Calculated properties

TlYW2O8 (space group C2/c) by r2SCAN+rVV10 → density 8.31 g/cm³, energy above competing phases -47 meV/atom, cohesive energy 6.49 eV/atom
Mg3As2 (trimagnesium diarsenide) (space group I-42d) by r2SCAN+rVV10 → density 3.13 g/cm³, cohesive energy 3.06 eV/atom; vs lab value: Mg3As2 (D5_3, Ia-3): density = 3.165 g/cm³
TaFeB (space group P-62m) by DFT-r2SCAN → density 12.49 g/cm³, energy above competing phases 32 meV/atom, cohesive energy 6.84 eV/atom, states at Fermi level 0.39 per eV per atom
Sr3GeSe4 (space group I-43m) by r2SCAN+rVV10 → density 4.72 g/cm³, energy above competing phases 90 meV/atom, cohesive energy 4.35 eV/atom
Al3MoO6 (space group R3) by r2SCAN+U → net magnetic moment 0.0 μB/atom
ScInSnS3 (space group P2_1/m) by r2SCAN+rVV10 → calculated least direct gap 1.18 eV
Na5Ca7Co4N12 (space group Pm) by DFT-PBEsol → volume 14 Å³/atom
Ti5C4N (space group I4/m) by DFT-r2SCAN → calculated band gap 0.0 eV
ZrTiSe4 (space group P2/m) by rev-vdW-DF2 → volume 23 Å³/atom; vs lab value: volume = 23.13 Å³/atom (diffraction)
TiRu3O8 (space group Immm) by DFT-r2SCAN → bulk modulus 255 GPa
NaLi2Sr8Cu2Si4Cl5 (space group R-3m) by r2SCAN+rVV10 → calculated band gap 0.1 eV
YPt6O8 (space group Pm-3), slab: large by DFT-r2SCAN (remark: −1.19 eV and −1.10 eV on other faces) → adsorption energy of H by r2SCAN -1.95 eV
Zn3TeS2 (space group I-4m2), point defect H_{i} by r2SCAN, against HSE06's band edges → defect's donor level, below the conduction-band bottom 0.90 eV, defect's acceptor level, above the valence-band top 1.28 eV, defect's deepest level, from the nearer band edge 0.90 eV, formation energy of interstitial H⁺ at the valence-band top 0.84 eV
c-boron monophosphide by the study of doping limits (r2SCAN, against HSE06's band edges) → p-type doping limit above the valence-band top -0.94 eV, n-type doping limit below the conduction-band bottom -1.01 eV, higher doping limit -0.94 eV
FeAl6Ge4S12 (space group I-43m) by r2SCAN+rVV10 → shear modulus 26 GPa, Young's modulus 69 GPa
Al2SnS4 (space group I4) by DFT-r2SCAN → net magnetic moment 0.0 μB/atom
Na12Ag3GaCl16 (space group Im-3m) by r2SCAN+rVV10 → density 2.95 g/cm³, cohesive energy 3.25 eV/atom
Li6PuZr2N6 (space group P-31m) by DFT-r2SCAN → density 5.78 g/cm³, energy above competing phases 11 meV/atom, cohesive energy 4.74 eV/atom
Mo3Au2N2 (space group P-3m1) by DFT-r2SCAN → bulk modulus 252 GPa
(001)-oriented In3O2(OH)4F surface (space group P2_1) by r2SCAN+rVV10 → semilocal ionisation energy 7.82 eV, semilocal electron affinity 5.80 eV
Fe3NiAl4 (space group Pmma), neutral point defect Vac_{Fe}, at the Fe-rich extreme by DFT-r2SCAN → formation energy 0.8 eV
Zn2RhO4 (space group Imma) by DFT-r2SCAN → formation energy -1.3 eV/atom
(001)-oriented Ta4Rh9Pt7 surface (space group P4/mmm) by DFT-r2SCAN → surface energy 2.0 J/m2
Sc4ZrN5 (space group I4/mmm) by DFT-r2SCAN → net magnetic moment 0.0 μB/atom